DFT results

Li3Ag2FeCl8 in P-3m1 by r2SCAN+U -> largest atomic magnetic moment 4.03 Bohr magnetons, saturation magnetisation μ_0M_s 0.00 T, energy change from FM to the most stable non-FM ordering -19 meV per magnetic atom
GdZn2 in Imma by GGA-PBE -> largest atomic magnetic moment 7.06 Bohr magnetons, saturation magnetisation μ_0M_s 1.39 T, magnitude of the spin polarization at the Fermi level 20 %, energy change from FM to the most stable non-FM ordering 6.5 meV per magnetic atom
SnGeSeS in R3m by r²SCAN -> mean atomic volume 26.3 Å³ per atom
FeSi-type osmium monosilicide, temperature: 300, doping: 20 by r²SCAN -> inertial (conductivity) effective mass at 300 K with 10²⁰ electrons/cm³ 1.74 m_0, N_v*K* for electrons (n = 10²⁰ cm⁻³, T = 300 K) 11.7, doping-optimised n-type power factor along the most favourable axis at 300 K for a 10 fs scattering time 55.5 μW/(cm K²), inertial (conductivity) effective mass at 300 K with 10²⁰ holes/cm³ 1.09 m_0, complexity factor (p-type, 10²⁰ carriers/cm³, 300 K) 5.8, maximum p-type power factor along the best axis at 300 K (τ = 10 fs) 24.2 μW/(cm K²)
cubic K2SnBr6 in Fm-3m by HSE -> calculated band gap 2.16 eV
BaCaMn4As4 in P4/mmm by r²SCAN -> calculated direct gap E_g^dir 0.59 eV
LiMnAs in P4/nmm by r2SCAN+rVV10 -> mean atomic volume 17.9 Å³ per atom [observed: volume 18.72 Å³/atom (diffraction)]
lanthanum yttriate in R3c by r²SCAN -> enthalpy of formation -3.75 eV per atom
RbMn2I3Br2 in C2 by r²SCAN -> mass per unit volume 3.72 g/cm^3, ΔE vs. competing phases 47 meV per atom, E_coh 2.87 eV per atom
antimony(III) oxide fluoride in P21/m by r2SCAN+rVV10 -> mean atomic volume 17.3 Å³ per atom [observed: SbOF (Pnma): volume 16.62 Å³/atom (diffraction)]
GdLu2ScAl4 in P4/mmm by r²SCAN -> B_0 71 GPa
Gd3Co7Ir2B6 in Cmmm by r²SCAN -> enthalpy of formation -0.46 eV per atom
KCuSc2S4 in Cmcm by HSEsol -> calculated direct gap E_g^dir 1.86 eV, mass per unit volume 3.39 g/cm^3, ΔE vs. competing phases 14 meV per atom
KIr4As2 in Cmmm by r²SCAN -> enthalpy of formation -0.29 eV per atom
Sc3Co2Al4 in P-6 by r²SCAN -> energy of antiparallel relative to parallel spins with identical cell and atomic positions -17.3 meV per magnetic atom, change in ferromagnetic stabilization energy per 1% increase in volume -0.72 meV per magnetic atom, ratio of local moment magnitudes in the ferromagnetic state to those in the antiferromagnetic state 0.87, volume expansion with ferromagnetically aligned spins relative to antiferromagnetically aligned spins -0.15 %
arsenenic acid in Cm by r²SCAN -> enthalpy of formation -1.13 eV per atom
Li5Nd2Zn3Sb6 in R3m by r²SCAN -> enthalpy of formation -0.71 eV per atom
CsLiHg2S3 in P2221 by HSE -> calculated direct gap E_g^dir 1.72 eV
cotunnite hafnium(IV) oxide in Pnma by r²SCAN -> mass per unit volume 11.76 g/cm^3, ΔE vs. competing phases 116 meV per atom, E_coh 7.70 eV per atom [observed: HfO2 (monoclinic, P21/c): cohesive energy 7.81 eV per atom (atomization enthalpy at 298 K, thermochemical cycle); HfO2 (phase not stated): density 10.108 g/cm³ (X-ray diffraction)]
KBi2 in P63/mmc by r²SCAN -> magnetic moment 0.00 μB/atom
Y5RhSi3 in P63/mcm by r²SCAN -> mass per unit volume 4.97 g/cm^3, ΔE vs. competing phases 145 meV per atom, E_coh 5.17 eV per atom, Fermi-level density of states 0.27 per eV per atom
K2CuPdCl6 in P21 by r2SCAN+rVV10 -> enthalpy of formation -1.39 eV per atom
Mn3GaH in P4mm, element: H by r²SCAN -> average H binding energy 0.33 eV per atom, volume change upon hydrogen uptake relative to the hydrogen-free structure -1.5 %, decomposition energy after full hydrogen extraction (negative if stable) 28 meV per atom, magnitude of the volume change on inserting all its H 1.5 %, binding energy averaged over the H atoms 0.33 eV
TiWCo2Ge2 in I-42d by r²SCAN -> mean atomic volume 14.5 Å³ per atom
aluminium metaborate in C2 by GGA-PBE -> mass per unit volume 1.32 g/cm^3, ΔE vs. competing phases 37 meV per atom, E_coh 6.60 eV per atom
BaAl2 in P63/mmc by r²SCAN -> magnetic moment 0.00 μB/atom
Ni2Ga3Bi2 in R-3m by GGA-PBE -> calculated band gap 0.00 eV
hexagonal MnCoGe by GGA-PBE -> largest atomic magnetic moment 2.85 Bohr magnetons, saturation magnetisation μ_0M_s 0.00 T, magnitude of the spin polarization at the Fermi level 0.0 %, energy change from FM to the most stable non-FM ordering -3 meV per magnetic atom [observed: ordered moment 2.4 μB (hexagonal Ni2In-type, for Mn, NMR), saturation moment per atom 0.92 μB (Ni2In type, approximate)]
Li2BaO(O2) in P4/mmm by r²SCAN -> B_0 69 GPa
LiZnBO3 in Cm by HSE -> magnetic moment 0.00 μB/atom
HfICl in C2/m by r2SCAN+rVV10 -> mean atomic volume 26.3 Å³ per atom
K5AuAs2 in P63/mmc by r2SCAN+rVV10 -> mean atomic volume 33.5 Å³ per atom [observed: volume 34.15 Å³/atom (diffraction)]